First-principles data

When neutral O_i in hexagonal SiO2 (space group P6_322, hexagonal) (36-atom cell, O-rich) is calculated with GGA-PBEsol (remark: doubtful: the cell's symmetry or starting geometry may have kept it from a lower structure), the formation energy is 3.3 eV.
We ran GGA-PBEsol on a (101)-oriented L10 PtFe surface (10.9 Å film) and found that its theoretical band gap is 0.0 eV.
When a (010)-oriented orthorhombic ZrGeO4 surface (space group Cmmm, orthorhombic) (10.1 Å film) is calculated with GGA-PBE, the electron affinity is 6.2 eV.
When a (100)-oriented orthorhombic SnZnN2 surface (space group Pca2_1, orthorhombic) (14.8 Å film) is calculated with GGA-PBE, the surface energy is 1.1 J/m².
We ran SevenNet-l3i5+D3(BJ) (machine-learned potential) on tetragonal Al4GaAsP4 (space group I-4, tetragonal) and found that its shear modulus (Hill average) is 39.39 GPa, its Young's modulus (Hill average) is 103.2 GPa, its elastic constant C11 is 134.0 GPa, its elastic constant C12 is 63.09 GPa, its elastic constant C13 is 74.30 GPa and its elastic constant C33 is 122.4 GPa.
When a (010)-oriented monoclinic Sn2Ni3Ag2 surface (space group Cm, monoclinic) (6.0 Å film) is calculated with LDA, the work function is 4.7 eV.
We ran GGA-PBEsol on tetragonal AlB2N3 (space group I-4m2, tetragonal) (remark: doubtful) and found that its hole mass (harmonic mean over directions) is 0.784 m_e.
We ran GGA-PBE on the (010) surface of IrIn2 (space group Fddd) (7.5 Å film) and found that its work function is 4.3 eV.
When TlAlF4 (space group I4/mcm) is calculated with GGA-PBEsol, the theoretical widest gap near the Fermi level is 4.039 eV and the theoretical gap between filled and empty levels is 4.039 eV.
When rhombohedral ordered ZnS0.6Se0.4 (space group R3m, rhombohedral) is calculated with GGA-PBE, the volume is 22 Å³ per atom.
We ran GGA-PBEsol on a (11-20)-oriented wurtzite AlP surface (9.7 Å film) and found that its surface energy is 0.9 J/m².
We ran GGA-PBEsol on cubic TiTe2 (space group Fd-3m, cubic) and found that its lattice constant a is 10.80 Å, its density is 6.399 g/cm³, its mean distance to the nearest neighbour is 2.749 Å and its shortest distance between two atoms is 2.749 Å. Experimentally, TiTe2 (P-3m1) has a density of 6.28 g/cm³.
When a (11-20)-oriented rhombohedral ordered InP0.6Sb0.4 surface (space group R3m, rhombohedral) (8.7 Å film) is calculated with PBE0, the ionization energy is 5.6 eV.
When monoclinic Zn2Cd2SSe3 (space group Pm, monoclinic) is calculated with Stillinger-Weber (force field), the shear modulus (Hill average) is 34.13 GPa, the Young's modulus (Hill average) is 87.14 GPa, the highest zone-centre vibration of the computed cell is 417.4 cm⁻¹, the Poisson's ratio (Hill average) is 0.277, the longitudinal speed of sound in a polycrystal is 4.563 km/s and the transverse speed of sound in a polycrystal is 2.536 km/s.
When hexagonal Sc5Lu3Te (space group P-62m, hexagonal) is calculated with SevenNet-0 (machine-learned potential), the shear modulus (Hill average) is 13.24 GPa, the Young's modulus (Hill average) is 36.98 GPa, the elastic constant C11 is 82.59 GPa, the elastic constant C12 is 54.42 GPa, the elastic constant C13 is 46.52 GPa and the elastic constant C33 is 76.31 GPa.
We ran MACE-MPA-0 (machine-learned potential) on a (11-20)-oriented rhombohedral Be4CdS3Se2 surface (space group R3m, rhombohedral) (7.2 Å film) and found that its surface energy is 0.3 J/m².
When a sheet of tetragonal AgI (space group P4/nmm) (3 layers) is calculated with PBE+D3(BJ), the cleavage energy is 0.3 J/m².
When a (10-10)-oriented wurtzite AlN surface (space group P6_3mc, hexagonal) (8.1 Å film) is calculated with PBEsol+D3(BJ) (remark: doubtful: it includes the strain energy of another functional's geometry), the surface energy is 2.9 J/m².
When WMo3Se2Te6 (space group Pm) is calculated with rev-vdW-DF2, the lattice constant a is 6.015 Å, the lattice constant b is 3.477 Å, the lattice constant c is 13.89 Å, the density is 7.974 g/cm³, the mean distance to the nearest neighbour is 2.639 Å and the β of the conventional cell is 90.02 °.
When a (001) surface slab of PdCo2 (about 12 Å thick ({110} on the underlying cubic axes), with Ni for the outermost Co) is calculated with GGA-PBEsol, the density of states within about 0.2 eV of the Fermi level is 1.401 states/eV per atom, the spin polarisation near the Fermi level is -76.63 % and the largest spin moment on one atom is 1.774 μB.
We ran PET-OMAD-S (machine-learned potential) on a neutral As vacancy (site 2 of 2) in TiAs (space group P63/mmc) (32-atom cell, As-rich) and found that its formation energy is 3.5 eV.
We ran HSEsol on neutral v_Mg (site 1 of 2) in monoclinic HgCdMg2Te4 (space group Pm, monoclinic) (32-atom cell) (remark: doubtful: the k-mesh, or the interpolation on it, may be too coarse) and found that its theoretical widest gap near the Fermi level is 1.061 eV, its net spin moment of the cell is 2 μB and its largest spin moment on one atom is 0.135 μB.
We ran optB88-vdW on hexagonal ZnNiCo3La (space group P-6m2, hexagonal) and found that its magnetic moment is 0.6 μB per atom.
When C54 TiSi2 (space group Fddd, orthorhombic) is calculated with GGA-PBE, the formation energy is -0.6 eV per atom. In the lab, TiSi2 (Fddd) shows a formation enthalpy of -160 kJ/mol (mass spectrometry).